r2SCAN run on dichromium tritelluride (space group R3̄) finished: magnetic moment = 0.0 Bohr magnetons per atom; vs measured: CrTe1.5 (alloy, P-31c): saturation moment per atom 0.72 μB (5 K, magnetisation isotherm)
LDA run on VSSe, nanosheet, isotropic in-plane strain of -0.5% finished: magnetic moment = 0.0 Bohr magnetons per atom
RPBE+U run on SrCu₂B₂O₆ (space group I4/mcm) (remark: not the ground state; doubtful) finished: magnetic moment = 0.2 Bohr magnetons per atom
PBEsol run on LaRu3Pb2 (space group P6/mmm), at 3 GPa finished: magnetic moment = 0.1 Bohr magnetons per atom
PBE run on Cr₂OSBr₂ (space group Pmm2) finished: magnetic moment = 1.0 Bohr magnetons per atom
PBE run on intermetallic Fe₇Co₆Ni (space group P2/m), -1% (001) biaxial strain finished: magnetic moment = 2.2 Bohr magnetons per atom
LDA run on vanadium tungsten molybdenum sulfide VWMo₂S₈ (space group P6̄m2) finished: magnetic moment = 0.0 Bohr magnetons per atom
PBE run on LiCrAsBr (space group P3m1), fixed LiCrAsI cell finished: magnetic moment = 0.8 Bohr magnetons per atom
PBEsol run on C14 ZrMn₂, AFM, alternating (112̄0) planes finished: magnetic moment = 0.0 Bohr magnetons per atom
PBE run on intermetallic Ni₂AuAg (space group C2/m), AFM, alternating (001) planes finished: magnetic moment = 0.0 Bohr magnetons per atom
PBE run on HfVSe₂Te₂, nanosheet finished: magnetic moment = 0.2 Bohr magnetons per atom
rVV10 run on manganese nickel sulfide MnNiS₂ (space group Fd3̄m) (remark: doubtful) finished: magnetic moment = 0.7 Bohr magnetons per atom
optB88-vdW run on WReS₂Se₂ (space group P6̄m2) finished: magnetic moment = 0.0 Bohr magnetons per atom
PBEsol run on intermetallic Fe₂CoPdNi₄ (space group Pmmm), uniaxially strained by -2.25% along [010] finished: magnetic moment = 1.3 Bohr magnetons per atom
r2SCAN run on intermetallic AgAl₂NbCo₈ (space group P3m1) finished: magnetic moment = 1.0 Bohr magnetons per atom
PBEsol run on VS2, sheet finished: magnetic moment = 0.3 Bohr magnetons per atom